DFT results

HSE06 run on hexagonal InLaO3 in #194, (0001) in-plane biaxial strain of +2.4% finished: calculated bandgap = 3.61 eV
PBEsol run on monoclinic Hg2Tl2RbCsS4 in #3, (001) in-plane biaxial strain of +0.5% finished: volume = 33.5 Å³ per atom
r2SCAN+rVV10 run on tetragonal CdNi6Ta in #123 finished: enthalpy of formation = -0.15 eV/atom
r²SCAN run on HfZrV2Si2 in I4mm finished: density of states within about 0.2 eV of the Fermi energy = 0.496 states/eV per atom
rVV10 run on tetragonal CoNiS2 in #115 (remark: not the ground state) finished: min. optical phonon freq. at Γ (imag. as negative) = 143.7 cm^-1
r²SCAN run on monoclinic In2Bi2Sr3BaS10 in #8 finished: hole effective mass (harmonic mean over directions) = 0.747 m_0, maximum zone-centre vibrational frequency of the computational cell = 356.1 cm^-1, excess enthalpy over a mechanical mixture of Cmc21 Ba2BiInS5 and Cmc21 Sr2BiInS5 = 1.163 meV atom⁻¹
r2SCAN0 run on tetragonal ordered Mg0.4Hg0.6Te in #119 finished: calculated bandgap = 1.79 eV
WC run on D022 Al3V, (110) in-plane biaxial strain of +0.5% finished: density of states within about 0.2 eV of the Fermi energy = 0.252 states/eV per atom, mean magnitude of the group velocity on the Fermi surface = 1.996 10⁵ m/s
BEEF-vdW run on tetragonal FeMnTe2 in #115 finished: calculated bandgap = 0.00 eV
r²SCAN run on double perovskite WCa3O6, +2.25% shear deformation between [100] and [010] finished: static dielectric constant κ = 24.7 [experiment: unstrained WCa3O6 (P21/c): static permittivity = 15.3 (polycrystal, microwave dielectric measurement)]
r²SCAN run on BaCrF6 in R-3m, -1% biaxial strain in the (0001) plane (remark: doubtful: the run may have ended in a false, metastable or unconverged electronic or spin state) finished: density of states within about 0.2 eV of the Fermi energy = 0.628 states/eV per atom, spin polarization P close to the Fermi level = 100 %
GFN1-xTB (tight binding) run on trigonal Ga4P2AsSb in #156 (remark: without LO-TO splitting) finished: maximum zone-center phonon frequency (no LO-TO splitting) = 333 cm^-1